We ran PET-MAD-S 1.6 (machine-learned potential) on B3As2Sb (space group Cc) and found that its volume is 15.1 Å³ per atom.
We ran PET-MAD-S 1.6 (machine-learned potential) on the scandium tantalum phosphide ScTaP₂ (space group P6̄m2) (P6̄m2 atomic arrangement with 30% mixed pairs) and found that its volume is 17.3 Å³ per atom.
In experiments on InN (P63mc), the volume is 15.39 Å³/atom (diffraction). We ran SevenNet-l3i5 (machine-learned potential) on indium(III) nitride (space group F4̄3m) and found that its volume is 16.2 Å³ per atom.
When ordered Sn₀.₅Ge₀.₅Si₂N₄ (space group Pm) is calculated with PET-MAD-S 1.6 (machine-learned potential), the volume is 11.7 Å³ per atom.